Calculated properties

1. Hg₄STe₃ in P-43m, biaxially strained by -0.75% in the (001) plane: Stillinger-Weber (force field) volume 31.2 Å^3/atom
2. TcPdO₄ in P2₁/c, biaxially strained by +1.5% in the (001) plane: DFT-PBEsol volume 11.0 Å^3/atom
3. NbGe₂ (niobium digermanide) in I4/mmm: r²SCAN+D3(BJ)-ATM+SOC density of states within about 0.2 eV of the Fermi energy 0.289 states/eV per atom, average vF 7.381 10⁵ m/s
4. tausonite (strontium titanate), [001], [110] shear strain component = +1.5%: HSE06+BSE reflectance at 589 nm 18.98 %, index of refraction n for 589 nm light 2.544; vs expt.: unstrained SrTiO3 (cubic, Pm-3m): refractive index = 2.409 (at 589 nm, synthetic)
5. MnCo₃Ni₁₂ in P4/mmm: DFT-r2SCAN (remark: doubtful: the cell isn't fully relaxed) density of states within about 0.4 eV of the Fermi energy 0.930 states/eV per atom, spin polarisation in the vicinity of the Fermi level -69.09 %, largest atomic spin magnetic moment 3.656 μ_B
6. Pt₆AlIn in I4/mmm: DFT-HSE06 calculated energy gap 0.00 eV
7. Co₄NiAl₅ in P4/mmm: EAM (force field) (remark: without LO-TO splitting) highest optical phonon frequency at Γ 301 cm^-1
8. Pd₄CoIr₇ in C2: DFT-HSE06 density of states within about 0.4 eV of the Fermi energy 0.690 states/eV per atom, spin polarisation in the vicinity of the Fermi level 1.97 %, largest atomic spin magnetic moment 2.443 μ_B
9. HgCoC₄N₄Se₄ in I-4: DFT-PBEsol lattice parameter a 11.15 Å, lattice parameter c 4.859 Å, crystal density 3.734 g/cc, average nearest-neighbor distance 1.509 Å; vs expt.: a = 11.281 Å (X-ray diffraction)
10. Al₅N₃PAs in C222: DFT-HSE06 calculated energy gap 0.85 eV
11. Fe3Sn4 in C2/m, at 3 GPa: DFT-PBEsol distance from Fe to its farthest first-shell neighbor 2.781 Å, (V − V0)/V0 -2.649 %
12. Hf₄Mo in C2/m: vdW-DF-cx (remark: doubtful: it includes the strain energy of another functional's geometry) structural energy difference relative to the R-3m form 16.12 meV/atom
13. NpP (neptunium monophosphide) in P6₃/mmc: DFT-PBEsol density of states within about 0.2 eV of the Fermi energy 2.326 states/eV per atom, average vF 1.007 10⁵ m/s, spin polarisation in the vicinity of the Fermi level 80.17 %, Voigt–Reuss–Hill shear modulus 41.14 GPa, isotropic Young's modulus in the Voigt–Reuss–Hill (VRH) scheme 106.7 GPa, largest atomic spin magnetic moment 3.220 μ_B; vs expt.: NpP (NaCl type, Fm-3m): ordered moment = 1.8 μB (for Np, smaller of two moments in 3+3- structure)
14. Ru₆BSi₂ in P-62m: DFT-r2SCAN crystal density 10.09 g/cc, average nearest-neighbor distance 2.338 Å, lattice parameter a 6.776 Å, lattice parameter c 2.787 Å, average distance from the Ru site to the atoms in its nearest-neighbour shell 2.611 Å
15. Ti₃Mo₂Al in P4/mmm: MACE-MPA-0 (machine-learned potential) (remark: without LO-TO splitting) highest optical phonon frequency at Γ 280 cm^-1
16. HfTi₃N₂ in P4mm: DFT-HSE06 volume 12.9 Å^3/atom